{"formula": "chalcopyrite MgSiAs2", "sg": "I-42d", "case": "Cu substituting for Si, 1 in 10", "xc": "r²SCAN", "theoretical widest gap in the density of states around E_F [eV]": 1.089, "theoretical E_LUMO − E_HOMO [eV]": 0.000, "measured": "undoped MgSiAs2 (I-42d): band gap = 1.83 eV"}
{"formula": "Co2Ni3Al2", "sg": "C2/m", "xc": "HSE06", "remark": "doubtful: the cells may be in different spin or electronic states, so their differences needn't come from the stated change", "magnetic moment per atom [μ_B/atom]": 0.7}
{"formula": "NbMo5(010)", "sg": "C2/m", "case": "8.9 Å thick film", "xc": "HSE06", "remark": "doubtful: it includes the strain energy of another functional's geometry", "surface energy [J/m2]": 3.1}
{"formula": "RuCo2Cu", "sg": "P4/mmm", "case": "neutral Co vacancy, 32-atom cell", "xc": "r²SCAN", "mean outward relaxation of the nearest neighbours around the defect [Å]": -0.013, "maximum change in position of a host atom [Å]": 0.039}
{"formula": "InAu2Sb(11-20)", "sg": "P-6m2", "case": "4.3 Å thick film", "xc": "PBEsol", "WF [eV]": 4.4}
{"formula": "Mg6Pd2Zn(11-20)", "sg": "P-3m1", "case": "4.6 Å thick film", "xc": "PET-OMAD-S (machine-learned potential)", "surface energy [J/m2]": 0.8}
{"formula": "Rh3Pt4Pd", "sg": "C2/m", "case": "Ru substituting for Rh (Ru_Rh) (next to 8 Pt and 4 Rh), 1 out of 12", "xc": "HSE06", "substitution energy [eV]": 0.0}
{"formula": "marrite (AgPbAsS3)", "case": "P substituting for S (P_S) (3-fold site), 1 out of 12", "xc": "PBEsol", "theoretical widest gap in the density of states around E_F [eV]": 0.724, "theoretical E_LUMO − E_HOMO [eV]": 0.000}